DFT results

formula & space group & system & measured & functional & remark & result \\
\hline
BaHfSn$_{2}$O$_{7}$ & Imma, No. 74 & - & - & HSE & - & calculated E$_{gap}$ 3.80 eV \\
cubic perovskite barium zirconate & - & started as Amm2 & band gap = 5.3 eV (cubic perovskite) & HSE06@PBE & - & calculated E$_{gap}$ 4.97 eV \\
AlB$_{7}$N$_{8}$ & Cmm2, No. 35 & -1% uniaxial strain along [001] & - & GFN1-xTB (tight binding) & - & V/N 10.2 Å^3/atom \\
ordered Sn$_{0.5}$Si$_{0.5}$O$_{2}$ & C2, No. 5 & - & - & GGA-PBEsol & - & CBM effective mass 0.65 m₀ \\
PbZnSSe & R3m, No. 160 & - & - & rev-vdW-DF2 & - & ΔE$_{f}$ -0.51 eV atom⁻¹ \\
SiS$_{2}$ (silicon disulfide) & C2, No. 5 & - & SiS2 (Ibam): formation enthalpy = -0.88 eV/atom (298 K, thermochemical tables) & PBE+D3 & - & ΔE$_{f}$ -0.56 eV atom⁻¹ \\
AuAl & Pm-3m, No. 221 & - & - & PET-OMAD-S (machine-learned potential) & - & V/N 16.0 Å^3/atom \\
PdPtNi & P3m1 & - & - & GGA-PBEsol & - & density of electronic states g(E) within roughly 0.2 eV on either side of the Fermi level 1.556 states/eV per atom; Fermi velocity averaged over the Fermi surface 3.046 10⁵ m/s; spin polarisation of the electronic states near the Fermi level -58.54 %; largest local magnetic moment (spin contribution) 0.853 μB; polarization-averaged intraband plasma energy 6.779 eV; in-plane Drude plasma frequency 7.077 eV \\
ordered RuGe$_{0.25}$Si$_{0.75}$ & R3, No. 146 & - & - & PET-OMAD-S (machine-learned potential) & - & V/N 13.2 Å^3/atom \\
Cs$_{3}$ZnBr$_{5}$ & I4/mcm, No. 140 & -3% biaxial strain in the (001) plane & - & LDA & doubtful & hole eff. mass (directional harmonic avg.) 2.181 m₀ \\
ordered Sn$_{0.5}$Ge$_{0.5}$ScSbS$_{4}$ & C222, No. 21 & - & - & GGA-PBEsol & - & lattice parameter a 7.590 Å; b lattice parameter 10.71 Å; cell length c 7.605 Å; calculated density 4.199 g/cm^3; mean nearest-neighbour (NN) spacing 2.586 Å; minimum first-shell distance around Ge 2.597 Å \\
TlInP2 & R3m & -2% biaxial strain in the (11-20) plane & - & GGA-PBE & - & softest optical mode frequency at q = 0 (negative if unstable) 40.32 cm^-1 \\
ordered W$_{0.25}$Mo$_{0.75}$S$_{2}$ & Pmm2, No. 25 & - & - & GFN1-xTB (tight binding) & doubtful: it relaxed to a cell whose proportions differ from the given one's by over 8%; without LO-TO splitting & top zone-centre optical mode 429 cm^-1 \\
BaTaO$_{3}$ & Pm-3m, No. 221 & - & - & GGA-PBE & - & calculated density 8.666 g/cm^3; mean nearest-neighbour (NN) spacing 2.233 Å; lattice parameter a 4.125 Å; average nearest-neighbor distance at the 6-coordinate Ta site 2.062 Å \\
BaSc2ZrO6 & P4/mmm & - & - & r²SCAN & - & hole eff. mass (directional harmonic avg.) 1.014 m₀ \\
Ga4SbN3 & P-43m & - & - & GGA-PBEsol & - & density of electronic states g(E) within roughly 0.2 eV on either side of the Fermi level 0.276 states/eV per atom \\